First-principles data

Mg3NbAu4 intermetallic in #123 / PET-OMat-S (machine-learned potential) / volume per atom: 17.9 Å3/atom
Al5PtCo2 in I4/mmm / EAM (force field) (remark: doubtful: it relaxed to a cell whose proportions differ from the given one's by over 8%) / volume per atom: 14.6 Å3/atom
Ga2PSb in #156 / DFT-PBEsol / volume per atom: 24.2 Å3/atom
iron platinum fluoride FePtF6 in #163 / DFT-PBEsol / volume per atom: 12.3 Å3/atom
barium germanide BaGe6 in #63 / DFT-HSE06 / volume per atom: 24.0 Å3/atom; vs expt.: volume = 22.73 Å³/atom (293 K, diffraction)
lithium tungsten oxide Li6WO6 in #148 / PET-MAD-S 1.6 (machine-learned potential) / volume per atom: 9.4 Å3/atom
Mg3Zr4Al intermetallic in #123 / MS-B86bl / volume per atom: 21.3 Å3/atom
Ti2NbSiGe5 in #5, under 4 GPa pressure / r2SCAN+rVV10 / volume per atom: 15.1 Å3/atom
CdSbP in #5 / DFT-PBEsol / volume per atom: 25.6 Å3/atom
M'-lutetium tantalate / DFT-PBEsol / volume per atom: 11.8 Å3/atom; vs expt.: volume = 11.92 Å³/atom (diffraction)
Pd4Co4Si3Ge in #107 / HISS (remark: doubtful: a missing or small moment may come from starting with too little spin, or none) / volume per atom: 12.4 Å3/atom
wolframite-type gallium tantalate in #13, -2% equibiaxial strain in (010) / DFT-r2SCAN / volume per atom: 10.4 Å3/atom
cesium potassium chromium telluride CsK2Cr3Te6 in #12, FM ordering / DFT-r2SCAN / volume per atom: 31.0 Å3/atom
MnAu6Ag2 in C2/m / DFT-r2SCAN / volume per atom: 17.2 Å3/atom
germanium tetrafluoride (GeF4) in #15 / r2SCAN+D3(BJ) (remark: doubtful) / volume per atom: 13.9 Å3/atom; vs expt.: GeF4 (I-43m): volume = 16.50 Å³/atom (diffraction)
Pb4Cd2Te5Se in #12 / PBE0 / volume per atom: 31.6 Å3/atom
MoNi7 in Fm-3m, -1.5% biaxial strain in the (001) plane / EAM (force field) / volume per atom: 11.3 Å3/atom
zirconium iridium silicide ZrIr2Si2 in #139 / DFT (LDA) / volume per atom: 15.0 Å3/atom
CuSnGeO5 in #15 / DFT-PBEsol / volume per atom: 12.0 Å3/atom
Co2Pt2Ni3Al7 intermetallic in #123 / HISS / volume per atom: 12.2 Å3/atom
Ce2TiO6 in P-3m1 / r2SCAN+rVV10 / volume per atom: 11.9 Å3/atom
CsK2AsO4 in #121 / MACE-MPA-0 (machine-learned potential) / volume per atom: 21.4 Å3/atom
Lu2Cu2SrPbS6 in #38, -0.75% [100] uniaxial strain / DFT-r2SCAN / volume per atom: 20.9 Å3/atom
Zn2VSe4 in I-4 / PET-OMat-S (machine-learned potential) / volume per atom: 24.9 Å3/atom